Crystal & Symmetry & Case & Theory & V/N [Å³/atom] & experimental value \\
\hline
BeLi2SiTe4 & I-42m & - & mBEEF & 27 & - \\
BaRhSi & P2_13 & -3% biaxial strain parallel to (110) & CHGNet 0.3.0 (machine-learned potential) & 24 & - \\
Fe6IrSi & R-3m & - & HSE06 & 13 & - \\
Ga4AlN2As3 & R3m & - & r²SCAN & 18 & - \\
SrSbS4 & P-1 & +1.5% biaxial strain parallel to (001) & MACE-MPA-0 (machine-learned potential) & 27 & - \\
Sn3GeSi8 & Cm & under uniaxial strain of -2.25% in the [001] direction & LDA & 24 & - \\
CaInF6 & Fm-3m & - & LDA & 19 & - \\
ordered In0.625Ga0.375As & C2/m & - & SevenNet-0 (machine-learned potential) & 22 & - \\
SrCaMgAl7 & P-4m2 & - & PET-OMat-S (machine-learned potential) & 22 & - \\
Ru3Co & Pmm2 & - & PBEsol & 13 & - \\
antiperovskite Ca3SnO & - & at 1 GPa & PBEsol & 21 & Ca3SnO (Pm-3m) at ambient pressure: volume 22.59 Å³/atom (diffraction) \\
CoAl6Ge2 & P-6 & -4.5% uniaxial strain along [11-20] & PBEsol & 16 & - \\